- Ba3MgO (Pm-3m): DFT-PBEsol ΔEf -1.07 eV atom⁻¹
- Hg2Cd2S3Se (P3m1): DFT-r2SCAN ΔEf -0.51 eV atom⁻¹
- ScAlB4 (P6/mmm), 2 + 2 superlattice: DFT-HSE06 (remark: doubtful: it includes the strain energy of another functional's geometry) ΔEf -0.49 eV atom⁻¹
- PdIn2 (I4/mcm), +1.6% biaxial strain in the (100) plane, other dimensions held: r²SCAN+rVV10+SOC calculated electronic band gap 0.00 eV
- Ru2Ni2GeSi (P4mm): DFT-r2SCAN average volume per atom 12.7 Å³/atom
- KAlSiO4 (I-4): DFT-r2SCAN ε(0) 5.5
- HfZrPt2Ga4 (Amm2): DFT-HSE06 ΔEf -0.89 eV atom⁻¹
- BaTa₂Se₆ (P-31m, No. 162): DFT (LDA) harmonic mean of the directional hole effective masses 0.257 m_0, elastic tensor component C11 78.22 GPa, elastic tensor component C12 56.65 GPa, elastic tensor component C13 25.40 GPa, elastic tensor component C33 43.86 GPa
- alpha-KrF₂, at 4 GPa: HSE06+D3 a 3.887 Å, length of lattice vector c 6.375 Å, mass density 4.200 g/cm3, mean nearest-neighbor separation 1.871 Å, minimum first-shell distance around Kr 1.871 Å, largest Kr–ligand distance in the first coordination shell 1.871 Å [expt.: KrF2 (I4/mmm) at ambient pressure: a = 4.179, c = 6.489 Å (single crystal, 148 K, single-crystal X-ray diffraction); KrF2 (solid) at ambient pressure: density 3.24 g/cm³]
- TiWCoCu (Pmmm, No. 47), +2% uniaxial strain along [001], other dimensions held: HISS DOS near EF (about ±0.2 eV) 0.587 states/eV per atom, mean magnitude of the group velocity on the Fermi surface 4.575 10⁵ m/s, strain energy Es 4.463 meV per atom, stress along the uniaxial loading direction (positive for tension) 5.699 GPa
- Ba₄Mg₂Sb₃As (Cm, No. 8): DFT-r2SCAN harmonic mean of the directional hole effective masses 0.412 m_0
- Hf₂S₄Br₃Cl (P1, No. 1): HSE06+D3 calculated electronic band gap 2.57 eV
- Mg2NCl (P63/mmc): DFT-HSE06 calculated electronic band gap 3.68 eV
- Ag₂Cu₂TiTe₄ (I-42m, No. 121): MACE-MPA-0 (machine-learned potential) ΔEf -0.31 eV atom⁻¹
- TiAu2Al (Fm-3m): DFT (LDA) mean magnitude of the group velocity on the Fermi surface 4.282 10⁵ m/s
- Ti₂SSeTe₂ (P3m1, No. 156): rVV10 (remark: without LO-TO splitting) ω_max(Γ) 320 cm⁻¹